When Ga4ZnAs4S (R3m) is calculated with SCAN, the calculated E_g is 0.80 eV.

We ran r²SCAN on InCu7 (Fm-3m) (cell parameters taken from Pt7In) and found that its mean distance to the closest neighbouring atom is 2.811 angstrom and its average nearest-neighbor distance at the 12-coordinate Cu site is 2.811 angstrom.

When SbAsV2O8 (P2) is calculated with LDA, the average volume per atom is 14.5 Å³ per atom.

When ordered InP0.8Sb0.2 (I-4m2) ((001)-plane biaxial strain: -3%) is calculated with BEEF-vdW, the average volume per atom is 27.8 Å³ per atom.

We ran PET-OMAD-S (machine-learned potential) on Sn7Sb (I-42m) and found that its min. optical phonon freq. at Γ (imag. as negative) is 29.60 cm-1.

When LiNbRhGa (F-43m) is calculated with mBJ, the calculated E_g (direct) is 0.996 eV.

When VTa5 (P4/mmm) (uniaxially strained by +3% along [110]) is calculated with GGA-PBEsol, the min. optical phonon freq. at Γ (imag. as negative) is 52.91 cm-1.

When PtSnZr2S8 (P3m1) (cell parameters taken from Ti2SnPtS8) is calculated with rVV10, the min. optical phonon freq. at Γ (imag. as negative) is 24.09 cm-1.

We ran LDA on Al3InAs2P2 (P3m1) and found that its formation energy from the elements is -0.45 eV atom⁻¹.

We ran HSE on CoTa8Si3 (P422) and found that its calculated E_g is 0.00 eV.

When MgSiO3 post-perovskite (Cmcm) (+1.12% [010]/[100] shear strain) is calculated with HSE (remark: without LO-TO splitting), the maximum zone-center phonon frequency (no LO-TO splitting) is 837 cm-1. Measurements on unstrained MgSiO3 (R-3) find a highest zone-centre phonon of 802 cm⁻¹ (powder, 293 K, Raman spectroscopy).

When In2Pd2Sc (P-3m1) is calculated with r²SCAN, the average volume per atom is 19.9 Å³ per atom.